Computed values

Ag1 Mg7 Pd2 (No. 156), (11-20) facet, thickness t = 4.6 Å by HSE06 hybrid DFT (remark: doubtful) -> density of states within about 0.2 eV of the Fermi level 0.339 states/eV per atom
Ca2 Ga2 O5 (No. 46) by DFT (PBEsol) -> formation energy -2.50 eV/atom
Ba1 Ir1 O4 Pt1 S2 (No. 5) by r2SCAN meta-GGA -> formation energy -1.04 eV/atom
Ca1 In1 Pt2 (No. 194), Cd_Ca defect, 1 out of 8 by HSE06 hybrid DFT -> density of states within about 0.4 eV of the Fermi level 0.333 states/eV per atom
Ce2SO3 (Pn-3m) by r2SCAN meta-GGA -> formation energy -2.90 eV/atom
Mg3MnN3 (P-3), neutral H interstitial, 42-atom cell, from the pure elements by r2SCAN meta-GGA -> formation energy 0.24 eV
C3 Hf2 Mo2 (No. 12), (110) facet, thickness t = 9.0 Å by r2SCAN+rVV10 -> density of states within about 0.2 eV of the Fermi level 0.423 states/eV per atom
Hf2S (P63/mmc), Mg substituting for Hf, 1 in 16 by HSE06 hybrid DFT -> substitution energy 0.64 eV
Nb2 Ta5 Ti1 (No. 139) by vdW-DF2 -> density of states within about 0.4 eV of the Fermi level 1.449 states/eV per atom
hcp hafnium metal (No. 194), neutral Nᵢ defect, 36-atom cell, chemical potentials of the pure elements by PET-OMAD-S (machine-learned potential) -> formation energy -4.06 eV
Cu1 La1 Rh1 Y1 (No. 216), (110) facet, thickness t = 9.9 Å by PET-OMAD-S (machine-learned potential) -> surface energy 0.78 J/m2
Co8 Li3 Si4 Ti1 (No. 221) by DFT (PBEsol) -> theoretical band gap 0.00 eV
bismuth orthoborate (No. 14), Se_O defect (site 1 of 3), 1 out of 24 by HSE06 hybrid DFT -> theoretical widest gap near the Fermi level 4.228 eV, theoretical gap between filled and empty levels 4.228 eV
Sc5 Si3 (No. 193), Pb_Si defect, 1 out of 12 by HSE06 hybrid DFT -> density of states within about 0.4 eV of the Fermi level 0.444 states/eV per atom
calcium difluoride (No. 62), neutral Hᵢ defect, supercell size: 24 atoms by DFT-LDA -> net spin moment of the cell 1 μB, largest spin moment on one atom 0.575 μB
Po1 Ti1 (No. 194), (10-10) facet, thickness t = 12.9 Å by HSE06 hybrid DFT -> density of states within about 0.2 eV of the Fermi level 0.323 states/eV per atom
Co1 Ir1 Nb1 (No. 194) by SevenNet-0 (machine-learned potential) -> volume 14.2 Å³/atom
Mg2InN (R-3m) by DFT (PBEsol) -> theoretical band gap 0.00 eV
As1 Bi1 La2 O2 Ti1 Zn1 (No. 24) by r2SCAN meta-GGA -> density of states within about 0.4 eV of the Fermi level 0.539 states/eV per atom, energy of mixing from La2TiZnAs2O2 and La2TiZnBi2O2 in the P-4m2 structure 18.44 meV/atom
Sb3 Y2 Zr1 (No. 139), (110) facet, thickness t = 12.0 Å by SOGGA -> density of states within about 0.2 eV of the Fermi level 0.341 states/eV per atom
Fe1 Ir8 Mn1 Ta6 (No. 71) by r2SCAN meta-GGA -> formation energy -0.60 eV/atom
Ru2 Si4 Ti3 V1 (No. 38) by PET-OMat-S (machine-learned potential) (remark: doubtful: the cell and its end members may not have kept one structure) -> energy of mixing from Ti2RuSi2 and V2RuSi2 in the P4/mbm structure -2.449 meV/atom
Ag1 S1 Tl1 (No. 62) by HSE06 hybrid DFT -> theoretical smallest direct gap 1.031 eV
SrAg8Ga4 (C2/m), neutral Ag vacancy (10-fold site), 26-atom cell, from the pure elements by PBEsol+D3(BJ) (remark: doubtful: it includes the strain energy of another functional's geometry) -> formation energy 1.14 eV
WAl3 (C2/m), neutral H interstitial, 32-atom cell by r2SCAN+D3(BJ)-ATM+SOC -> density of states within about 0.4 eV of the Fermi level 0.182 states/eV per atom
Nb1 Ta4 W11 (No. 115), neutral V_W defect (site 1 of 7), supercell size: 32 atoms by r2SCAN meta-GGA -> mean outward shift of the defect site's first shell of neighbours -0.028 Å, largest shift of a host atom 0.113 Å
sillimanite (Al₂SiO₅) (No. 62) by r2SCAN+rVV10 -> theoretical widest gap near the Fermi level 5.923 eV, theoretical gap between filled and empty levels 5.923 eV [experiment: band gap 9.1 eV (single crystal, XPS valence edge plus core-level electron energy loss onset)]
Mo3 W4 (No. 12) by HSE06 hybrid DFT (remark: doubtful: it includes the strain energy of another functional's geometry) -> formation energy 0.00 eV/atom
In2 S1 Te2 (No. 44), (100) facet, thickness t = 6.5 Å by r2SCAN meta-GGA -> electron affinity 4.07 eV
ordered K₀.₅Li₀.₅Br (No. 63), neutral V_Li defect, supercell size: 32 atoms by DD-r2SCANH -> theoretical widest gap near the Fermi level 5.790 eV, net spin moment of the cell 1 μB, largest spin moment on one atom 0.246 μB
Au1 Ba2 Ca1 (No. 160), (11-20) facet, thickness t = 8.9 Å by HISS -> density of states within about 0.2 eV of the Fermi level 0.992 states/eV per atom
Al1 Si1 Ta4 (No. 124), neutral V_Ta defect, 24-atom cell, chemical potentials of the pure elements by r2SCAN-L (remark: doubtful: it includes the strain energy of another functional's geometry) -> formation energy 3.12 eV